crystal  symmetry  system  theory  result  observed
SrCaPd2Ga2  P-3m1  -  WC  average DOS within approximately ±0.2 eV of the Fermi level 0.602 states/eV per atom  -
BaInP  P3m1  -  PBEsol+D3(BJ)  calculated Eg (direct) 0.824 eV  -
Rb4BeP2  R-3m  -  WC  calculated bandgap 0.90 eV  -
BeZnSe2  P-4m2  -1% uniaxial strain along [001]  CHGNet 0.3.0 (machine-learned potential)  total energy per atom referenced to zero strain 0.337 meV per atom; applied uniaxial stress (σ > 0 for tension) -0.557 GPa  -
WRuIr2  Ama2  -  PBEsol  volume 14.1 Å^3/atom  -
ScMnPt2  I4/mmm  -  PBEsol  E_form -0.76 eV per atom  -
HfPtSi  F-43m  +1% axial strain in the [001] direction  PET-MAD-S 1.6 (machine-learned potential)  volume 18.6 Å^3/atom  unstrained HfPtSi (Pnma): volume 15.91 Å³/atom (diffraction)
PtPd  I41/amd  -  PBEsol  E_form -0.03 eV per atom  -